Simulation summary

* IrNi3Si8 (space group #166), +1.2% (0001) biaxial strain: PET-MAD-S 1.6 (machine-learned potential) volume 13.7 Å³/atom
* GaP (space group #166), -1.6% (10-10) biaxial strain: LDA (remark: doubtful) electron effective mass 0.25 m_e [expt.: GaP (F-43m): electron mass = 0.25 m_e (n-type, cyclotron mass, B along [100], pulsed-field cyclotron resonance)]
* KBiHf2O6 (space group #225): PBEsol theoretical band gap 0.92 eV
* Co3Fe (space group #221): PBEsol volumetric mass density 9.106 g/cm^3, average nearest-neighbor distance 2.466 angstrom, lattice parameter a 3.488 angstrom, mean bond length between the Co site and its 12 nearest neighbours 2.466 angstrom
* LaNdO3 (space group #156), -0.5% (0001) biaxial strain: SevenNet-0+D3(BJ) (machine-learned potential) volume 15.7 Å³/atom
* In3ScO6 (space group #148), ordered R-3 structure with 50% unlike-atom pairs: PBE (remark: doubtful: it includes the strain energy of another functional's geometry) E_f -1.96 eV per atom
* CdI2-type MgI2 (space group #164): PBE+D3(BJ) volume 33.5 Å³/atom [expt.: volume = 34.18 Å³/atom (150 K, diffraction)]
* MgSnO2 (space group Imma), at 4 GPa: rev-vdW-DF2 volume 15.6 Å³/atom
* MoNiSi4 (space group #166), at 2.5 GPa: PBE volume 14.5 Å³/atom
* TaAg3 (space group Pm-3m): PBEsol volumetric mass density 12.22 g/cm^3, average nearest-neighbor distance 2.894 angstrom, lattice parameter a 4.093 angstrom, mean bond length between the Ag site and its 12 nearest neighbours 2.894 angstrom
* In2SeS, two-dimensional crystal: HSE06@PBE (remark: doubtful) ionization energy 6.78 eV
* scheelite-type HfGeO4, -3% (001) biaxial strain: PBEsol volume 9.9 Å³/atom [expt.: unstrained HfGeO4 (I41/a): volume = 10.34 Å³/atom (diffraction)]
* Ba2TiTaO6 (space group #123): PET-OMat-S (machine-learned potential) (remark: without LO-TO splitting) ω_max(Γ) 557 cm⁻¹
* YSc2InN4 (space group #10), +1.5% (001) biaxial strain: LAK volume 13.2 Å³/atom
* MgZn2O3 (space group #44), uniaxially strained by +1.2% along [001]: SevenNet-0 (machine-learned potential) strain energy 0.306 meV/atom, tension-positive uniaxial stress 0.676 GPa
* rhombohedral Sb, uniaxially strained by -2% along [11-20]: PBEsol (remark: doubtful: the average over energy may be far from the value at the Fermi level itself, and can even change the other way) DOS near EF (about ±0.2 eV) 0.091 states/eV per atom
* NbOBrI, two-dimensional crystal, in-plane strain: -1.5%, biaxial: SCAN theoretical minimum direct band gap 1.158 eV
* KCO2 (space group Pbam), +4.5% shear strain between [010] and [001]: PBEsol electron effective mass 1.46 m_e
* RuCoPtNi (space group P4mm): PBEsol E_f 0.03 eV per atom
* CaRh2 (space group Fd-3m), at 10 GPa: PBE lattice parameter a 7.392 angstrom, volumetric mass density 8.086 g/cm^3, average nearest-neighbor distance 2.764 angstrom, shortest Rh–X distance (X in the first shell) 2.614 angstrom, longest Rh–neighbour distance in the first coordination sphere 2.614 angstrom, dilatation ΔV/V -6.626 % [expt.: CaRh2 (C15, Fd-3m) at ambient pressure: a = 7.525 Å]
* Sr3Al3Si2TaO14 (space group P321): PBEsol volumetric mass density 4.588 g/cm^3, average nearest-neighbor distance 1.811 angstrom, lattice parameter a 8.199 angstrom, unit-cell edge length c 5.004 angstrom, mean bond length between the Al site and its 4 nearest neighbours 1.776 angstrom
* W5Re12Fe12 (space group #217): PBE net magnetic moment μ 0.71 μB/atom
* Sn2BiTaO6 (space group #148): LAK theoretical minimum direct band gap 2.381 eV
* Sn3Si2GeO12 (space group #1): SevenNet-0 (machine-learned potential) E_f -1.89 eV per atom